ordered W₀.₂₅Mo₀.₇₅ in Pmma
functional: EAM (force field)
B_0: 283 GPa

LaCa₂CP in P4mm, under biaxial strain of +1.5% in the (001) plane
functional: rev-vdW-DF2
calculated E_g: 0.00 eV

Sn₂AuCu₂Ag in I4mm, under biaxial strain of -1% in the (100) plane
functional: PBE
lattice constant c: 12.69 Å
ρ: 9.900 g/cc
⟨d_NN⟩: 2.706 Å
shortest Cu–neighbor distance in the first coordination shell: 2.658 Å
maximum distance from Cu to its first-shell neighbors: 2.974 Å
(100) out-of-plane strain: 1.050 %

molybdenum disulphide, sheet, isotropic in-plane strain of +0.5%
functional: LAK
calculated E_g: 1.91 eV

SrNa₂GeS₄ in I4̄2m, +3% [001] uniaxial strain, lateral dimensions fixed
functional: HSE06@PBE
calculated direct gap E_g,dir: 3.599 eV
experiment: unstrained SrNa2GeS4 (R3c): band gap 3.8 eV (powder, optical absorption edge)

Al₂Cu₃Ag₃ in R3̄m, under biaxial strain of -2.4% in the (0001) plane
functional: EAM (force field)
ΔE vs. the undeformed cell: 8.693 meV atom⁻¹
mean in-plane stress σ_∥ (positive = tensile): -3.895 GPa

Au3Ag5 in Pm
functional: PBEsol
shortest Au–neighbor distance in the first coordination shell: 2.852 Å
maximum distance from Au to its first-shell neighbors: 2.904 Å

Fe₆Tm₆P₁₇ in I4̄3m
functional: PBE
lattice parameter a: 9.909 Å